Computed values

Within vdW-DF3-opt2, half-Heusler titanium nickel tin is found to have a formation energy of -0.56 eV atom⁻¹.
nickel(II) sulfate (Cmcm, No. 63) was studied in LAK, where its spin magnetic moment of Ni equals 1.73 μB. As measured, it has an ordered moment of 2.1 μB (orthorhombic, for Ni, 4.2 K).
Within r2SCAN+D4, scheelite-type BaMoO4 (I41/a) is found to have a top Γ-point phonon frequency ν_max with the long-range dipole-dipole (LO-TO) correction of 915 cm⁻¹.
Within revPBE+D3, HgCdSBr (Cmmm, No. 65) is found to have a mean atomic volume of 26.4 A^3/atom.
Within HSE06+D3, CdCl2-type NiI2 (R-3m) is found to have a formation energy of -0.60 eV atom⁻¹. Experimentally, it has a formation enthalpy of -96.4 kJ/mol (at 298 K, from a review of thermodynamic data).
Within PBE, h-holmium manganite is found to have a formation energy of -2.68 eV atom⁻¹.
Within HSE06+D3, CsYCdSe3 (Cmcm) is found to have a calculated band gap of 3.08 eV. Measurements on it find an optical gap of 2.54 eV (for light along the 11.1 Å axis, at an unstated temperature, by optical absorption, on a single crystal).
Within PBE0, lutetium (P6_3/mmc, No. 194) is found to have a net magnetic moment μ of 0.67 μ_B/atom.
zircon terbium vanadate was studied in HSE06+D3, where its mean atomic volume equals 13.1 A^3/atom. In the lab, it shows a volume of 13.58 Å³/atom (diffraction).
PbVO2(SeO3)F (Pbca, No. 61) was studied in PBEsol, where its lattice constant a equals 8.159 Å and its cell parameter along the c axis equals 9.800 Å. Experimentally, it has a = 8.147, b = 13.026, c = 9.812 Å (293 K, diffraction, on the paper's own axes).
Within r2SCANh, rock-salt SrSe (Fm-3m) (on the r2SCAN+rVV10 structure) is found to have a calculated band gap of 3.19 eV. As measured, it has a band gap of 3.81 eV (NaCl structure, 2 K, indirect, X-Gamma).
C40 chromium disilicide was studied in r2SCAN+rVV10, where its lattice constant a equals 4.359 Å and its cell parameter along the c axis equals 6.306 Å. As measured, it has a = 4.431 Å (C40 type, 298 K).
tetragonal Mn2Sb (P4/nmm) was studied in MS2, where its net magnetic moment μ equals 0.65 μ_B/atom. As measured, it has a saturation moment per atom of 0.624 μB (Cu2Sb (C38) type, extrapolated to 0 K, magnetization).
magnesite (magnesium carbonate) was studied in SCAN, where its shear modulus of a randomly oriented polycrystal equals 74.1 GPa, its effective isotropic Young modulus Y equals 185 GPa, its isotropic transverse contraction ratio equals 0.248, its second-order elastic constant C11 equals 278 GPa, its second-order elastic constant C12 equals 78.6 GPa and its second-order elastic constant C13 equals 64.8 GPa. As measured, it has a shear modulus of 68 GPa (Voigt-Reuss-Hill average of ultrasonic constants), a Young's modulus of 169.7 GPa (magnesite), a Poisson's ratio of 0.251 (calcite type, 298 K, Hill average from measured single-crystal stiffnesses, ultrasonic pulse), a C11 of 259 GPa (magnesite), a C12 of 75.6 GPa (ultrasonic) and a C13 of 59.6 GPa (Brillouin spectroscopy).
Within r2SCAN+D4, ferroselite (iron diselenide) is found to have a shear modulus of a randomly oriented polycrystal of 105 GPa, an effective isotropic Young modulus Y of 246 GPa, an isotropic transverse contraction ratio of 0.178, a second-order elastic constant C11 of 253 GPa, a second-order elastic constant C12 of 42.7 GPa and a second-order elastic constant C13 of 83.6 GPa.
Within HSEsol, cubic GeTe (Fm-3m) is found to have a formation energy of -0.05 eV atom⁻¹. In experiments on GeTe (R3m), the formation enthalpy is -49.6 kJ/mol, or -0.257 eV per atom (at 298 K).
M-type hexaferrite PbFe12O19 (based on the r²SCAN + U crystal structure) was studied in B3LYP, where its calculated band gap equals 2.76 eV. As measured, PbFe12O19 (P63/mmc) has a band gap of 2.3 eV (n-type electrode).
Within PBE0, perovskite BaZrS3 (Pnma) is found to have an electronic part of the relative permittivity (εel) of 7.38.
YAB (YAl3(BO3)4) (R32) was studied in B3LYP, where its mean atomic volume equals 9.2 A^3/atom. Experimentally, it has a volume of 9.02 Å³/atom (diffraction).
Pb3Bi(PO4)3 (Cc, No. 9) was studied in PBE+D3, where its formation energy equals -1.94 eV atom⁻¹.
alpha-cesium chloride was studied in PBEsol, where its formation energy equals -2.00 eV atom⁻¹. Measurements on it find a formation enthalpy of -443.04 kJ/mol (298 K).
Within r2SCAN, Rb3Ti3O(PO4)3(P2O7) (Pca2_1, No. 29) is found to have a crystal cohesive energy of 5.66 eV atom⁻¹.
Within vdW-DF-cx, NaCl-type sodium iodide is found to have a shear modulus of a randomly oriented polycrystal of 9.56 GPa, an effective isotropic Young modulus Y of 24.0 GPa, an isotropic transverse contraction ratio of 0.256, a second-order elastic constant C11 of 36.7 GPa, a second-order elastic constant C12 of 6.2 GPa and a second-order elastic constant C13 of 6.2 GPa. As measured, it has a shear modulus of 8.59 GPa, a Young's modulus of 22 GPa, a Poisson's ratio of 0.25 (298.15 K), a C11 of 30.25 GPa (NaCl structure, single crystal, 298 K, adiabatic, ultrasonic) and a C12 of 8.8 GPa (NaCl structure, single crystal, 298 K, adiabatic, ultrasonic).
Within BLYP, ytterbium(II) chloride (Pbca, No. 61) is found to have a calculated direct gap Eg^dir of 0.76 eV.